Calculated properties

LDA run on 1T-TaSe2, biaxial ε_∥ = -3%, (0001) plane finished: atomic volume = 20 Å3/atom; vs observed: unstrained TaSe2 (P63/mmc): volume = 21.67 Å³/atom (diffraction)